Computed values

1. TaNiIr2 (I-4m2): MS-B86bl E$_{f}$ -0.42 eV per atom
2. Co4 Cu1 Zr1 (F-43m): AM05 (remark: doubtful: it includes the strain energy of another functional's geometry) E$_{f}$ -0.16 eV per atom
3. Cl5 In2 K3 (I4/mmm): DFT-PBEsol E$_{f}$ -1.51 eV per atom
4. strontium titanate (SrTiO$_{3}$) (P2$_{1}$/m): DFT (LDA) (remark: doubtful: it includes the strain energy of another functional's geometry) E$_{f}$ -3.44 eV per atom; vs expt.: SrTiO3 (Pm-3m): formation enthalpy = -1680.7 kJ/mol (298 K)
5. Cd1 Sb2 Sn1 (I-42d): DFT-r2SCAN E$_{f}$ -0.09 eV per atom
6. La5Ta2O12 (C2/m): SevenNet-l3i5 (machine-learned potential) E$_{f}$ -3.31 eV per atom
7. Se5 Zr1 (Cmcm): optPBE-vdW E$_{f}$ -0.71 eV per atom
8. manganese thiochromite (MnCr$_{2}$S$_{4}$) (P-1): DFT-HSE06 (remark: doubtful: it includes the strain energy of another functional's geometry) E$_{f}$ -1.02 eV per atom
9. Ag1 Ir1 Sn4 (P4/mmm): DFT-PBEsol E$_{f}$ -0.14 eV per atom
10. Ge1 Mg1 O4 Rb2 (I-4): optPBE-vdW E$_{f}$ -2.21 eV per atom
11. AlB2-type scandium diboride: DFT-PBEsol E$_{f}$ -0.89 eV per atom; vs expt.: formation enthalpy = -307 kJ/mol (298 K, solute-solvent drop calorimetry)
12. Al3GaGeAs2Se (Cm): DFT-r2SCAN E$_{f}$ -0.50 eV per atom
13. C4 Mo1 Ta2 Zr1 (Pmmm): DFT-HSE06 (remark: doubtful: it includes the strain energy of another functional's geometry) E$_{f}$ -0.60 eV per atom
14. aluminum niobate (AlNbO$_{4}$) (Pnc2): DFT (LDA) (remark: doubtful: it includes the strain energy of another functional's geometry) E$_{f}$ -3.23 eV per atom
15. N1 Ru2 (P6$_{3}$/mmc): DFT (LDA) E$_{f}$ 0.16 eV per atom
16. LiCu2PSe4 (I-42m): DFT-PBEsol E$_{f}$ -0.35 eV per atom